Computed values

CsCl-type CoTi
functional: LDA
remark: doubtful
Hill-averaged shear modulus G<sub>H</sub>: 39.58 GPa
Young's modulus E in the Hill approximation: 111.8 GPa
stiffness matrix element C11: 239.5 GPa
stiffness matrix element C12: 197.0 GPa
stiffness matrix element C44: 59.91 GPa
polycrystalline Poisson's ratio ν (Hill average): 0.412
measured: shear modulus = 54 GPa, Young's modulus = 143 GPa, C11 = 203 GPa (rectangular parallelepiped resonance), C12 = 129 GPa (rectangular parallelepiped resonance), C44 = 68 GPa (rectangular parallelepiped resonance)

ordered Sn<sub>0.25</sub>Si<sub>0.25</sub>Ge<sub>0.5</sub> [P3m1]
functional: LDA
density of states within about 0.2 eV of the Fermi energy: 0.044 states/eV per atom

BiSb [P4/mmm], initial space group P4/mmm
functional: PET-OMat-S (machine-learned potential)
atomic volume: 33.0 Å3/atom

TmLi<sub>2</sub>In [Fm-3m], using the TmAu<sub>2</sub>In cell parameters
functional: PBEsol
θ<sub>D</sub> from elastic constants: 241.6 K

Ti4VCN4 [R3m], +1.5% biaxial strain in the (0001) plane
functional: LAK
density of states within about 0.2 eV of the Fermi energy: 0.462 states/eV per atom

cristobalite-like BPO<sub>4</sub>, -0.8% isotropic strain within the (001) plane
functional: MACE-MPA-0+D3(BJ) (machine-learned potential)
atomic volume: 10.5 Å3/atom
measured: unstrained BPO4 (I-4): volume = 10.38 Å³/atom (diffraction)

monoclinic WP<sub>2</sub>
functional: r2SCAN
shortest bond length from P to its first coordination sphere: 2.190 Å
maximum first-shell P–neighbour separation r<sub>max</sub>: 2.745 Å

TiVGeSi<sub>3</sub> [C2]
functional: SevenNet-l3i5 (machine-learned potential)
remark: without LO-TO splitting
maximum zone-center phonon frequency (no LO-TO splitting): 426 cm-1